AlBN2 (P-4m2) ((110) in-plane biaxial strain of -1.5%) was studied in HSE06@PBE, where its calculated smallest valence-to-conduction band gap at the same k-point equals 4.354 eV.
When PbBr2 (Pnma) is measured, the band gap is 4.1 eV (8 K, two-photon excitation spectroscopy). cotunnite-type lead(II) bromide was studied in DFT-HSE06, where its calculated smallest valence-to-conduction band gap at the same k-point equals 4.129 eV.
Ag2TeCl6 (R-3) (R3-type order, 67% pairs of dissimilar atoms) was studied in HSE12s (remark: doubtful: it includes the strain energy of another functional's geometry), where its relative energy taking the R-3 atomic ordering with 67% unlike-species pairs as zero equals 0.003 meV atom⁻¹.
C10H14MgN4O8 (P-1) ((001) in-plane biaxial strain of +1.5%) was studied in SevenNet-l3i5+D3(BJ) (machine-learned potential), where its strain energy equals 0.346 meV atom⁻¹ and its average in-plane stress (tensile positive) equals 0.407 GPa.